Calculated properties

According to AM05, MnCrO₂ in I4₁/amd has a net magnetic moment of 2.12 μB per atom.
According to PET-OMat-S (machine-learned potential), Sc₇AlN₈ in R3̄m has a bulk modulus of 199 GPa.
At the PBE level, La₂FeSiO₆ in P1̄ (remark: not the ground state) shows a largest spin moment on one atom of 3.265 μB.
According to PET-OMat-S (machine-learned potential), MnFe in P4/mmm (-3% biaxial strain in the (100) plane) (remark: without LO-TO splitting) has a highest zone-center phonon frequency of 267 cm⁻¹.
At the EAM (force field) level, Ti₂AlCu in P4mm shows an elastic constant C44 of 50.79 GPa, a Poisson's ratio (Hill average) of 0.340, a longitudinal speed of sound in a polycrystal of 4.551 km/s, a transverse speed of sound in a polycrystal of 2.242 km/s and an elastic Debye temperature of 296.7 K.
According to PBE, Ga₈As₅Sb₃ in Cm has a lattice constant a of 13.93 Å, a lattice constant b of 4.203 Å, a lattice constant c of 14.54 Å, a density of 5.142 g/cm³, a mean distance to the nearest neighbour of 2.531 Å and a β of the conventional cell of 100.1 °.
At the PBE+D3(BJ) level, W₂Mo₂SSe₇ in P3m1 (-0.8% biaxial strain in the (0001) plane) shows a mean electron effective mass of 0.60 electron masses.
At the PBEsol level, WMoGeSi₃ in Amm2 shows a volume of 13.7 Å³ per atom.
At the PBE level, InAl4P5 in R3m (-2% uniaxial strain along [0001]) shows a lowest optical phonon at the zone centre (negative if imaginary) of 52.54 cm⁻¹.
At the PBE level, TiNb₂N₃ in P3̄m1 shows a density of states within about 0.2 eV of the Fermi level of 0.428 states/eV per atom.
At the PET-MAD-S 1.6 (machine-learned potential) level, WCu in P4/nmm (+1.6% biaxial strain in the (100) plane, other dimensions held) shows an energy relative to the unstrained cell of 9.762 meV/atom and a mean in-plane stress, positive in tension of 6.646 GPa.
At the r²SCAN+rVV10 level, Hf₂CoNi₃Si₄ in C222 shows a net magnetic moment of 0.14 μB per atom.
According to PBEsol, CuAu-ordered InGaP₂ in P4̄m2 has a lowest optical phonon at the zone centre (negative if imaginary) of 79.12 cm⁻¹.
According to PBE, SrFe₂ZrO₆ in Imm2 (+1% biaxial strain in the (001) plane) has a net magnetic moment of 0.65 μB per atom.
According to PBE, In₄BAs₂Sb₃ in R3m (remark: doubtful: it includes the strain energy of another functional's geometry) has a formation energy of 0.10 eV per atom.
According to r²SCAN+SOC, Au2CuSn3 in P-3m1 has a density of states within about 0.4 eV of the Fermi level of 0.313 states/eV per atom.
According to SevenNet-l3i5 (machine-learned potential), ScBiAl2O6 in R3 (+1% biaxial strain in the (0001) plane) has an energy relative to the unstrained cell of 2.650 meV/atom and a mean in-plane stress, positive in tension of 3.943 GPa.
At the CHGNet 0.3.0 (machine-learned potential) level, Sc3AlN4 in Cmmm (+2% uniaxial strain along [001]) (remark: without LO-TO splitting) shows a highest zone-center phonon frequency of 630 cm⁻¹.
According to PET-MAD-S 1.6 (machine-learned potential), TaW₂Nb in Pmmm has a volume of 16.9 Å³ per atom.
At the r2SCAN level, willemite-II Si₃N₄ (remark: doubtful: it includes the strain energy of another functional's geometry) shows a formation energy of -1.23 eV per atom. In experiments on Si3N4 (P63), the formation enthalpy is -828 kJ/mol (powder, 298.15 K, fluorine combustion calorimetry).
According to PBE, TiBiSc2O6 in R32 has a calculated band gap of 0.00 eV.
According to HSE06, CrSb₂F₁₂ in P1̄ has a largest spin moment on one atom of 3.756 μB.
At the GFN1-xTB (tight binding) level, In₃As₂P in P3m1 shows an elastic constant C44 of 13.93 GPa, a Poisson's ratio (Hill average) of 0.369, a Vickers hardness (empirical estimate) of 2.500 GPa, a longitudinal speed of sound in a polycrystal of 3.880 km/s, a transverse speed of sound in a polycrystal of 1.770 km/s and an elastic Debye temperature of 196.8 K.
At the PET-OMat-S (machine-learned potential) level, β-NiZn in Pm3̄m (remark: without LO-TO splitting) shows a highest zone-center phonon frequency of 238 cm⁻¹.
According to PBEsol, rutile ZnF₂ has a mean electron effective mass of 0.42 electron masses.
According to PET-OMAD-S (machine-learned potential), Sn₂GeSi in P3m1 (+1.5% biaxial strain in the (0001) plane) has an energy relative to the unstrained cell of 4.201 meV/atom and a mean in-plane stress, positive in tension of 1.564 GPa.
At the PBE level, YAlN₂ in Ima2 shows a volume of 14.4 Å³ per atom.
At the r2SCAN level, Zn2InAlO5 in P63/mmc (+1% biaxial strain in the (0001) plane) shows an energy relative to the unstrained cell of 2.010 meV/atom and a mean in-plane stress, positive in tension of 2.787 GPa.
According to PBE, Co in Fm3̄m (no spin) (remark: doubtful: it includes the strain energy of another functional's geometry) has an energy relative to the ferromagnetic start of 198.8 meV per Co atom.
According to SevenNet-0 (machine-learned potential), shcherbinaite (V₂O₅) (remark: doubtful: it relaxed to a cell whose proportions differ from the given one's by over 8%) has a volume of 14.5 Å³ per atom. Experiment gives V2O5 (Pmmn) a volume of 12.91 Å³/atom (diffraction).
According to PBE, cubic BaFeO₃ (no spin) has an energy relative to the ferromagnetic start of 1274 meV per Fe atom.
According to PBEsol, InAlO₃ in P6₃/mmc (-1% biaxial strain in the (0001) plane) has a strain normal to the (0001) plane of 0.866 %.